Computed values

- PdNiSi2 in Pmn21: LDA lattice constant a 3.378 Å, lattice constant b 5.337 Å, lattice constant c 5.783 Å, density 7.048 g/cm³, mean distance to the nearest neighbour 2.318 Å, shortest distance from Si to its first shell of neighbours 2.317 Å
- GeSi2O6 in C222, under 12 GPa pressure: PBE lattice constant a 5.063 Å, density 3.050 g/cm³, mean distance to the nearest neighbour 1.619 Å, shortest distance from Si to its first shell of neighbours 1.597 Å, longest distance from Si to its first shell of neighbours 1.612 Å, change in volume -9.983 %
- VCo2NiSi2 in P2_1/m, +1% strain applied along the [001] axis: PBEsol lattice constant a 5.500 Å, lattice constant b 3.537 Å, lattice constant c 6.941 Å, density 6.978 g/cm³, mean distance to the nearest neighbour 2.291 Å, shortest distance from Co to its first shell of neighbours 2.207 Å
- InGaSeTe in Ima2, (001) in-plane biaxial strain of -1%: PBEsol lattice constant a 6.388 Å, lattice constant b 8.055 Å, lattice constant c 8.176 Å, density 6.175 g/cm³, mean distance to the nearest neighbour 2.680 Å, shortest distance from Ga to its first shell of neighbours 2.438 Å
- C15 HfW2 in Fd-3m: PBE lattice constant a 7.618 Å, density 16.41 g/cm³, mean distance to the nearest neighbour 2.848 Å, shortest distance from Hf to its first shell of neighbours 3.158 Å, longest distance from Hf to its first shell of neighbours 3.299 Å; vs experiment: a = 7.556 Å (MgCu2 type), density 17.03 g/cm³ (Cu2Mg type)
- Fe2Co3PtNi6 in Pm: PBEsol lattice constant a 4.989 Å, lattice constant b 3.513 Å, lattice constant c 7.885 Å, density 10.55 g/cm³, mean distance to the nearest neighbour 2.443 Å, β of the conventional cell 107.9 °
- MnP2GeSe6, nanosheet: PBEsol lattice constant a 6.413 Å, mean distance to the nearest neighbour 2.315 Å, height between the outermost atoms 3.404 Å
- AgAl in Cmmm: PBEsol lattice constant a 2.870 Å, lattice constant b 5.010 Å, lattice constant c 4.567 Å, density 6.819 g/cm³, mean distance to the nearest neighbour 2.697 Å
- ZnGe4S5 in I4/mmm, under 4 GPa pressure: PBEsol lattice constant a 3.685 Å, lattice constant c 25.76 Å, density 4.900 g/cm³, mean distance to the nearest neighbour 2.513 Å, shortest distance from Ge to its first shell of neighbours 2.495 Å, longest distance from Ge to its first shell of neighbours 2.719 Å
- PZT 50/50 in I4mm, (001) in-plane biaxial strain of -1.6%: r2SCAN lattice constant a 5.602 Å, density 7.947 g/cm³, mean distance to the nearest neighbour 2.036 Å
- Dy5Co2B6 in R-3m: PBE lattice constant a 5.399 Å, lattice constant c 23.22 Å
- Hf4CN in I-4m2, -0.75% biaxial strain in the (001) plane: PBEsol lattice constant a 4.441 Å, lattice constant c 9.432 Å, density 13.21 g/cm³, mean distance to the nearest neighbour 2.222 Å, shortest distance from C to its first shell of neighbours 2.225 Å, longest distance from C to its first shell of neighbours 2.230 Å
- SnGeSi in C2/m: PBEsol lattice constant a 13.71 Å, lattice constant b 4.134 Å, lattice constant c 5.898 Å, density 4.809 g/cm³, mean distance to the nearest neighbour 2.466 Å, β of the conventional cell 115.0 °
- TiTaNb2Ru4 in Amm2, at 4 GPa: r2SCAN lattice constant a 4.313 Å, lattice constant b 6.555 Å, lattice constant c 8.616 Å, density 11.16 g/cm³, mean distance to the nearest neighbour 2.661 Å, shortest distance from Ta to its first shell of neighbours 2.662 Å
- TaMo3S5Se3 in Pm, -1.5% uniaxial strain along [001]: PBE+D3(BJ) lattice constant a 5.610 Å, lattice constant b 3.239 Å, lattice constant c 12.06 Å, density 6.562 g/cm³, mean distance to the nearest neighbour 2.439 Å, shortest distance from S to its first shell of neighbours 2.405 Å
- GaAlAs2 in Cm, -1.6% strain applied along the [100] axis: PBEsol lattice constant a 13.12 Å, lattice constant b 4.033 Å, lattice constant c 6.991 Å, density 4.490 g/cm³, mean distance to the nearest neighbour 2.444 Å, shortest distance from Al to its first shell of neighbours 2.440 Å
- Pd2GeSi in Pmc21: PBEsol lattice constant a 3.519 Å, lattice constant b 6.146 Å, lattice constant c 5.620 Å, density 8.568 g/cm³, mean distance to the nearest neighbour 2.452 Å, shortest distance from Pd to its first shell of neighbours 2.419 Å
- NbWS2Se2 in P-6m2: PBE+D3(BJ) lattice constant a 3.274 Å, lattice constant c 12.40 Å, density 7.192 g/cm³, mean distance to the nearest neighbour 2.501 Å, shortest distance from Nb to its first shell of neighbours 2.568 Å, longest distance from Nb to its first shell of neighbours 2.568 Å
- B2 ScRu in Pm-3m, at 2 GPa: PBEsol lattice constant a 3.156 Å, density 7.711 g/cm³, mean distance to the nearest neighbour 2.733 Å, shortest distance from Ru to its first shell of neighbours 2.733 Å, longest distance from Ru to its first shell of neighbours 2.733 Å, change in volume -1.231 %; vs experiment: ScRu (B2, Pm-3m) at ambient pressure: density 7.4 g/cm³; ScRu (Pm-3m) at ambient pressure: a = 3.203 Å (experimental lattice constant quoted from earlier work)
- RuCo2Cu in C2/m, +1.2% strain applied along the [010] axis: PBEsol (remark: not the ground state) lattice constant a 8.329 Å, lattice constant b 2.560 Å, lattice constant c 4.359 Å, density 10.26 g/cm³, mean distance to the nearest neighbour 2.501 Å, shortest distance from Ru to its first shell of neighbours 2.504 Å
- AuSbAsCl in P3m1, under 2 GPa pressure: PBE lattice constant a 3.737 Å, lattice constant c 22.67 Å, density 7.795 g/cm³, mean distance to the nearest neighbour 2.753 Å
- W2IrPt in Pmm2: r2SCAN lattice constant a 2.759 Å, lattice constant b 4.471 Å, lattice constant c 4.896 Å, density 20.75 g/cm³, mean distance to the nearest neighbour 2.742 Å, shortest distance from Ir to its first shell of neighbours 2.741 Å
- CoPt2NiSi4 in Pm: r2SCAN lattice constant a 5.279 Å, lattice constant b 3.454 Å, lattice constant c 5.866 Å, density 9.627 g/cm³, mean distance to the nearest neighbour 2.319 Å, β of the conventional cell 90.50 °
- LaCoCu12 in Fm-3c: PBE lattice constant a 11.59 Å